Computed values

LDA predicts that TiSe (100) (Pnma) (16.0 Å thick layer) (remark: doubtful: the cells may differ in a second way, such as a distortion that only some of them made, so their differences needn't come from the stated change) has a vacuum work function of 5.00 eV.

HSE06@PBE predicts that ilmenite SnZnO$_{3}$ has a calculated minimum direct energy gap of 3.095 eV. Measurements on it find an optical gap of 3.7 eV (at an unstated temperature, by optical absorption).